According to HSE06, hafnium diantimonide in Pnma has a theoretical bandgap of 0.0 eV. According to HSE06+D3, silicon monotelluride in C2 (+1% uniaxial strain along [100], other dimensions held) has a theoretical bandgap of 0.8 eV. Experiment gives unstrained SiTe (amorphous) an optical gap of 1.24 eV (mobility edge to mobility edge transition, pump-probe reflectivity). According to r²SCAN, CaAu3Ga in I4mm (on the lattice of SrAu3Ga) (remark: doubtful: it relaxed to a cell whose proportions differ from the given one's by over 8%) has a theoretical bandgap of 0.0 eV. At the HSE06 level, YCuSnS3 in P21/m (+1.5% biaxial strain in the (001) plane) shows a theoretical bandgap of 2.1 eV. According to r²SCAN, HfTa2CrC3 in R3m has a theoretical bandgap of 0.0 eV. According to HSE06, SrMgCdSi2 in P42/mmc has a theoretical bandgap of 0.0 eV. At the DD-r2SCANH level, C4H8N2O3 in P21 (at 3 GPa) shows a theoretical bandgap of 8.1 eV. When C4H8N2O3 (P21) at ambient pressure is measured, the optical gap is 4.95 eV (powder, 300 K, optical absorption onset). At the DD-PBE0 level, Ba2BiPO6 in Fm-3m shows a theoretical bandgap of 4.3 eV.